Simulation summary

formula; symmetry; system; theory; result; measured
W3Mo2S5Se5; Cm; neutral S vacancy (site 1 of 5), 30-atom cell; revM11; "theoretical largest spacing between adjacent energy levels near the Fermi level 5.230 eV; theoretical highest occupied to lowest unoccupied eigenvalue gap 5.230 eV"; -
trigonal Cl6InNa3; -; Te-for-Cl substitution (Te_Cl), 1 in 24; r²SCAN; "theoretical largest spacing between adjacent energy levels near the Fermi level 1.724 eV; theoretical highest occupied to lowest unoccupied eigenvalue gap 0.845 eV"; -
Bi2MnNiO6; P21/c; Sn substituting for Bi, 1 in 8; PBE0-1/3; "theoretical largest spacing between adjacent energy levels near the Fermi level 3.457 eV; theoretical highest occupied to lowest unoccupied eigenvalue gap 3.457 eV; total spin moment ms of the cell 21 μB; maximum atom-resolved spin moment 3.515 μB"; -
rhombohedral GaLaO3; -; neutral La-on-Ga antisite defect (La_Ga), 30-atom cell; r²SCAN; "theoretical largest spacing between adjacent energy levels near the Fermi level 4.250 eV; theoretical highest occupied to lowest unoccupied eigenvalue gap 4.250 eV"; undoped GaLaO3 (Pnma): band gap = 4.4 eV